Compound, Symmetry, Theory, Remark, Formation energy [eV/atom], measured
Co5 Ga6 V1, "Immm, No. 71", PBEsol, -, -0.26, -
V3WCN2, Imm2, PET-OMAD-S (machine-learned potential), -, -0.79, -
V2AlC, R3m, RPA@r²SCAN, -, -0.52, "V2AlC (P63/mmc): formation enthalpy = -188 kJ/mol (give or take 0.037, at 298 K, from a reaction's equilibrium temperature)"
SnGaF5, C2/c, PBEsol, -, -2.46, -
Ga1 O2 V1, "R-3m, No. 166", RPA@r²SCAN, -, -1.84, -
Bi1 Ca1 In2, "P4/mmm, No. 123", RPA@r²SCAN, -, -0.39, -
Ga1 In3 N1 Sb3, "Pm, No. 6", HSE06, doubtful: it includes the strain energy of another functional's geometry, 0.00, -
Cr1 Ge1 Ir2, "Fm-3m, No. 225", TM, -, -0.12, -
Cd2 Cl12 K1 Rb1 Ru2, "C2, No. 5", PBEsol, -, -1.07, -
Mg7 Se5 Te2, "R3m, No. 160", PET-OMAD-S (machine-learned potential), -, -1.09, -
Fe1 In1 Rh2, "Pm-3m, No. 221", LDA, doubtful: it includes the strain energy of another functional's geometry, -0.16, -
S2 Se4 Ta1 Te2 W3, "P3m1, No. 156", r²SCAN+D3(BJ), -, -0.61, -